HSE06@PBE run on CdSnO3 (space group R32, no. 155) finished: calculated minimum direct energy gap = 2.022 eV [experiment: CdSnO3 (Pnma): optical gap = 3.0 eV (at an unstated temperature)]
PBE0 run on PbF2 (space group Fm-3m, no. 225) finished: calculated minimum direct energy gap = 6.658 eV [experiment: band gap = 5.0 eV (CaF2 type, approximate)]
r2SCAN run on Cr2O3 (space group R-3c, no. 167), +1% biaxial strain in the (10-10) plane finished: calculated minimum direct energy gap = 2.510 eV [experiment: Cr2O3 (corundum, R-3c): smallest direct gap = 3.2 eV (film, 300 K, UV-Vis-IR absorption)]
LDA run on LiAgCl2 (space group P4/mmm, no. 123) finished: calculated minimum direct energy gap = 1.958 eV